DFT results

| crystal | symmetry | case | experimental value | functional | remark | result |
|---|---|---|---|---|---|---|
| Ca3Ag3AsP2 | P-6 | - | - | PBE | doubtful: it includes the strain energy of another functional's geometry | mixing enthalpy with respect to P-62m CaAgAs and P-62m CaAgP 4.037 meV per atom |
| xenotime yttrium phosphate | - | (110) surface, 9.7 Å film | bulk YPO4 (I41/amd): optical gap 8.55 eV (powder, 7 K, exciton peak in VUV luminescence excitation spectrum) | PBE0 | - | computed direct band gap 7.171 eV |
| WGeSi | I4mm | - | - | AM05 | doubtful: it includes the strain energy of another functional's geometry | E_form -0.24 eV/atom |
| In2Ga2AlP5 | R3m | - | - | PBEsol | doubtful | mean clamped-ion dielectric constant 10.63; direction-averaged n(0) 3.260 |
| IrPt2Cu3 | P3m1 | - | - | r2SCAN | - | DOS near EF (about ±0.4 eV) 0.687 states/eV per atom; degree of spin polarisation around EF -8.85 %; largest local magnetic moment (spin contribution) 0.692 Bohr magnetons |
| ScAl3O6 | R3 | neutral aluminum-site vacancy (site 3 of 3), 40-atom cell | - | PBEsol | - | mean outward relaxation of the nearest neighbours around the defect 0.187 angstrom; maximum host-atom displacement 0.399 angstrom |
| ordered AlP0.5As0.5 | R3m | germanium incorporated on the aluminum sublattice (next to 1 As and 3 P), under +4.5% of biaxial strain in the (0001) plane ({111} on the underlying cubic axes), 1 in 14 | - | MACE-MPA-0 (machine-learned potential) | - | ΔE_sub 1.33 eV |
| RbAu | Pm-3m | (110) surface, 17.8 Å film | - | TPSS | doubtful: it includes the strain energy of another functional's geometry | E_surf 0.13 J/m^2 |